Crystal  Space group  Case  Theory  Remark  Result  experiment
ScZrSnC  P-6m2  (11-20) surface, 8.3 Å film  DFT (PBEsol)  -  workfunction 3.4 eV  -
Rb2TeCl6  I4/m  -  mBEEF  -  calculated energy gap 3.0 eV  Rb2TeCl6 (Fm-3m): optical gap 2.38 eV (300 K, diffuse reflectance)
YAlN2  Pna21  -  mTASK  -  calculated E_g^dir 3.890 eV  -
Ba2SiO4  P21/m  -  DFT-LDA  -  calculated energy gap 4.2 eV  -
Cu2InAlTe4  I-4  -  DFT (PBEsol)  -  elastic-constant Debye temperature T_D 219.1 K  -
In3Ga5N8  Pm  neutral Ga monovacancy (site 4 of 5), 32-atom supercell, elemental reference states  vdW-DF2  doubtful: it includes the strain energy of another functional's geometry  energy of formation 6.4 eV  -
Fe4Pd3Ni(010)  C2/m  film thickness 6.8 Å  r2SCAN+rVV10  doubtful: it includes the strain energy of another functional's geometry  surface energy γ 2.4 J m-2  -
RbMnVBr6  P312  neutral Br monovacancy, 27-atom supercell, elemental reference states  DFT (PBEsol)  -  energy of formation 1.9 eV  -
Li3Ca3Zn5Sn  Imm2  -  SG4  -  average volume per atom 20 Å3/atom  -
MgSiPAs  Cc  -  r2SCAN meta-GGA  -  effective mass of electrons 0.35 m0  -
Sc2Rh5CuB2  P4/mbm  neutral Cu on the Rh site (4-fold site), 40 atoms per supercell  DFT-LDA  -  D(E) averaged from about 0.4 eV below to about 0.4 eV above E_F 0.478 states/eV per atom  -
InGaSe2  C2/m  ultrathin sheet, layer number N = 1  r2SCAN+D3(BJ)  -  effective mass of electrons 0.18 m0  -
α-SnSe  Pnma  -  MS0  -  calculated widest DOS gap near the Fermi level E_F 0.704 eV; calculated electronic gap between occupied and empty levels 0.704 eV  band gap 0.91 eV (300 K, optical absorption edge)
K2CdGeSeS3  Cm  -  SCAN  -  effective mass of electrons 0.58 m0  -
Ti2SiMoC4  P3m1  Ge-on-C substitution (next to 1 Si and 3 Ti), 1 out of 16  WC  -  D(E) averaged from about 0.4 eV below to about 0.4 eV above E_F 0.403 states/eV per atom  -
ZrTa5Ru6  P2/m  -  PET-MAD-S 1.6 (machine-learned potential)  -  average volume per atom 16 Å3/atom  -
Ta3NbRu5Co  Cm  -  PET-OMat-S (machine-learned potential)  -  E_form -0.3 eV atom⁻¹  -
Al3As2Sb  Pm  neutral As monovacancy (site 1 of 4), 48-atom supercell, elemental reference states  HSE06 hybrid DFT  doubtful: it includes the strain energy of another functional's geometry  energy of formation 4.2 eV  -
CaHI  P4/nmm  sheet, 3 layers  PBEsol+D3(BJ)  doubtful: the result may owe much to the strain of another method's geometry  calculated E_g^dir 3.608 eV  -
Y2Ni8SiGe  Immm  -  DFT (PBEsol)  -  average volume per atom 13 Å3/atom  -
ZrCrB  P4/nmm  neutral Zr monovacancy, 24-atom supercell, elemental reference states  optB88-vdW  doubtful: it includes the strain energy of another functional's geometry  energy of formation 4.6 eV  -
NiAg7  Fm-3m  -  r2SCAN+rVV10  doubtful  D(E) averaged from about 0.4 eV below to about 0.4 eV above E_F 0.334 states/eV per atom  -
Mg3ZnO4  C2/c  Na-on-Mg substitution (site 2 of 2), 1 out of 12  PET-OMat-S (machine-learned potential)  -  substitution energy 3.5 eV  -
Ta2W2S3Se5  P3m1  neutral Se on the S site (site 2 of 3), 36-atom supercell, elemental reference states  r2SCAN meta-GGA  doubtful: it includes the strain energy of another functional's geometry  energy of formation 0.4 eV  -
TiTaRuCo  Pmmm  Fe substituting for Co, 1 in 8  r2SCAN meta-GGA  -  D(E) averaged from about 0.4 eV below to about 0.4 eV above E_F 0.502 states/eV per atom; spin polarization near E_F 47.23 %; total spin moment m_s of the cell 13.11 μB; maximum local spin moment 1.696 μB  -
Sc2HfIn(110)  P4/mmm  film thickness 6.9 Å  r2SCAN meta-GGA  -  D(E) averaged from about 0.2 eV below to about 0.2 eV above E_F 1.142 states/eV per atom  -
BaRh4Sn6(001)  I-42m  film thickness 9.6 Å  DFT (PBEsol)  -  surface energy γ 1.1 J m-2  -
TaVMoRu  P4mm  Re substituting for Mo, 1 in 8  DFT (PBEsol)  -  substitution energy -0.4 eV  -
CdHg2SeO6  P-1  Cl substituting for O (site 1 of 6), 1 in 24  r2SCAN+D3(BJ)-ATM  doubtful: it includes the strain energy of another functional's geometry  substitution energy 1.7 eV  -
Ca8As5S  I-4  neutral As monovacancy (site 2 of 2), 28-atom supercell, elemental reference states  PET-MAD-S 1.6 (machine-learned potential)  -  energy of formation 1.9 eV  -
Au3Ag4  Immm  -  r2SCAN meta-GGA  -  D(E) averaged from about 0.2 eV below to about 0.2 eV above E_F 0.250 states/eV per atom  -
Mg2PtPd  Cmmm  -  HSE06 hybrid DFT  -  D(E) averaged from about 0.4 eV below to about 0.4 eV above E_F 0.197 states/eV per atom  -